Calculated properties

Crystal & Space group & System & Functional & Result & experiment \\
\hline
V$_{4}$CrRh & Pmma & - & DFT (r2SCAN) & density 7.54 g/cm³; energy above competing phases 30 meV/atom; cohesive energy 4.83 eV/atom; states at Fermi level 0.39 per eV per atom & - \\
Cr$_{15}$Ga & Pm-3m & - & DFT (r2SCAN) & net moment 0.19 μB per atom & - \\
ZnIrMoS$_{4}$ & Imm2 & - & DFT (r2SCAN) & net moment 0.00 μB per atom & - \\
Ca2In & R-3m & no spin & DFT (r2SCAN) & volume 33.3 Å³ per atom & Ca2In (Pnma): volume 32.53 Å³/atom (diffraction) \\
NaMn$_{3}$CrTe$_{5}$ & Ama2 & - & hybrid DFT (HSE06) & calculated band gap 0.47 eV & - \\
TiV$_{2}$O$_{5}$ & Cc & - & r2SCAN+U & bulk modulus 206 GPa & - \\
Mo$_{2}$O$_{3}$ & R-3c & - & r2SCAN+U & bulk modulus 196 GPa & - \\
Sr$_{2}$Mg$_{3}$O$_{5}$ & Cmcm & - & DFT (r2SCAN) & net moment 0.00 μB per atom & - \\
NaBaAlWO$_{6}$ & P4$_{2}$/mmc & - & the RPA on the volume (on PBEsol's orbitals) & volume by the RPA 11.69 Å³ per atom & - \\
CrGaGe & P4/nmm & - & DFT (r2SCAN) & density 6.73 g/cm³; cohesive energy 3.44 eV/atom; states at Fermi level 0.323 per eV per atom & - \\
BaCu$_{3}$SbO$_{5}$ & P222$_{1}$ & - & PET-MAD, harmonic, on a structure that the potential relaxed and DFT didn't & lowest optical phonon at Γ (negative if imaginary) by a learned potential 26 cm⁻¹; highest phonon at Γ without the LO shift by a learned potential 738 cm⁻¹; lowest phonon among the waves that double the cell (negative if imaginary) by a learned potential 3 cm⁻¹; most imaginary phonon (negative, or 0 if there is none) by a learned potential 0 cm⁻¹; top of the phonon spectrum by a learned potential 748 cm⁻¹; mean phonon frequency by a learned potential 298 cm⁻¹ & - \\
Tl$_{2}$Au$_{4}$Se$_{3}$ & Pmmn & - & DFT (r2SCAN) & energy of formation -0.29 eV per atom & - \\
Ta3Sb4 & C2/m & - & r2SCAN+rVV10 & density 11.10 g/cm³; energy above competing phases 100 meV/atom; cohesive energy 5.28 eV/atom; states at Fermi level 0.38 per eV per atom & - \\
InWO & P-1 & - & r2SCAN+rVV10 & density 9.94 g/cm³; energy above competing phases 78 meV/atom; cohesive energy 5.63 eV/atom; states at Fermi level 0.30 per eV per atom & - \\
Nb$_{3}$In & Pm-3n & - & DFT (r2SCAN) & energy of formation -0.05 eV per atom & - \\
ScBe$_{3}$P$_{3}$ & P6$_{3}$/mmc & - & DFT (r2SCAN) & density 2.62 g/cm³; cohesive energy 4.35 eV/atom; states at Fermi level 0.032 per eV per atom & - \\
LaCoSi2 & Cmcm & (010) surface & DFT (r2SCAN) & surface energy 1.41 J/m² & - \\
Th$_{3}$SeS$_{2}$ & P-6m2 & - & DFT (r2SCAN) & shear modulus 45 GPa; Young's modulus 117 GPa & - \\
Ni$_{4}$SbAs$_{3}$ & P-6m2 & - & DFT (r2SCAN) & density 8.11 g/cm³; cohesive energy 3.97 eV/atom; states at Fermi level 0.509 per eV per atom & - \\
LaYMo$_{2}$N$_{6}$ & P4$_{2}$/mnm & - & DFT (r2SCAN) & volume 12.2 Å³ per atom & - \\
NbCr$_{2}$C$_{2}$ & P-3m1 & u: 5.4, double counting: fixed, bands: pbesol, kelvin: 600 & PBEsol+DMFT at 600 K with U = 5.4 eV and a fixed double counting & magnetic ions' share of the states at the poorer edge of the gap by DMFT, taken as 0 if there is no gap or a wide band sets it 0.00 % & - \\
BiAlO$_{3}$ & P2$_{1}$2$_{1}$2$_{1}$ & spin-paired calculation & DFT (r2SCAN) & volume 14.8 Å³ per atom & - \\
TiTa$_{3}$O$_{8}$ & Immm & - & DFT (PBEsol) & volume 11.4 Å³ per atom & - \\
Si$_{2}$CO$_{6}$ & Imma & - & DFT (r2SCAN) & energy of formation -2.45 eV per atom & - \\